First-principles data

Formula  Space group  System  Method  Result  experiment
HfNb2C2  No. 71  -  r²SCAN  heat of formation -0.74 eV/atom  -
(001)-oriented Fe3ZnB2 surface  No. 12  -  RPBE  Ead of O using RPBE -0.534 eV  -
(311)-oriented eta-Zr3Zn3O surface  -  -  r²SCAN  γ_surf 1.72 J/m²  -
Fe3Co5  P4/mmm  elements: metals  r²SCAN  lowest formation energy of an AB + BA antisite defect pair 0.08 eV  -
SrAl4  I4/mmm  (110) surface  r²SCAN  work function φ 3.71 eV  SrAl4 (body-centred tetragonal, I4/mmm): work function 3.05 eV (film, (001) face, UPS secondary electron cutoff)
Mg3Ga  Pm-3m  (111) surface  the study of adsorption in HSE06 (starting from r²SCAN's structures)  adsorption energy E_ads of Cl at the HSE06 level -1.937 eV  -
Pt2SeS  P-4m2  -  r²SCAN  computed Eg (direct) 0.53 eV  -
B2 ScCo  -  -  r²SCAN  majority-minus-minority spin polarisation of the current 0.00 %; smallest unscreened plasma frequency for any polarisation direction 3.52 eV; maximum directional plasma frequency ωp,max 3.52 eV; resistivity scaling figure of merit ρ0 × λ 20.7 10⁻¹⁶ Ω m²; ρλ along the best axis 20.7 10⁻¹⁶ Ω m²; resistivity–mean free path product along the least favorable axis 20.7 10⁻¹⁶ Ω m²  -
(012)-oriented Rb2AgNbS4 surface  No. 70  -  r²SCAN  γ_surf 0.18 J/m²  -
(0001)-oriented Zr4AlC3 surface  No. 194  -  r²SCAN  energy of hydrogen adsorption with the regularized-restored SCAN (r²SCAN) functional -1.47 eV  -
KNb6S8  No. 147  -  r²SCAN  ρ 5.12 g/cm³; decomposition energy ΔEd (compound minus competing phases) -61 meV/atom; E_coh 5.54 eV/atom; Fermi-level density of states 0.14 per eV per atom  -
MoRe2Se4  No. 1  -  HSE  computed Eg (direct) 1.85 eV  -
SrCa2O3  P-3m1  -  r²SCAN  computed Eg (direct) 4.23 eV  -
(20-21)-oriented MAX-phase niobium gallium carbide surface  -  -  r²SCAN  γ_surf 2.16 J/m²  -
SrNi4O8  No. 166  -  r²SCAN+U+rVV10  volume per atom 12.6 Å3/atom  -
(0001)-oriented Sc5Pt3 surface  No. 193  -  r²SCAN  work function φ 3.20 eV  -
NaSr17Cu18P18  P-3m1  (11-21) surface  r²SCAN  γ_surf 1.00 J/m²  -
Zn2MnGeO6  No. 146  -  r²SCAN+U  net magnetic moment μ 0.30 μB/atom  -
V2CAs  P63/mmc  -  r²SCAN  heat of formation -0.62 eV/atom  -
NaAlP2S6  No. 43  -  r²SCAN+rVV10  ρ 2.23 g/cm³; decomposition energy ΔEd (compound minus competing phases) -26 meV/atom; E_coh 3.81 eV/atom  -
(310)-oriented HoAu2Zn9 surface  No. 141  -  r²SCAN  γ_surf 1.16 J/m²  -
Sc15RuW16N48  No. 1  -  r²SCAN  heat of formation -1.03 eV/atom  -
Y2TiN3  No. 71  -  GGA-PBEsol  computed energy band gap 0.00 eV  -
(121)-oriented V6Si5 surface  No. 72  -  r²SCAN  work function φ 4.13 eV  -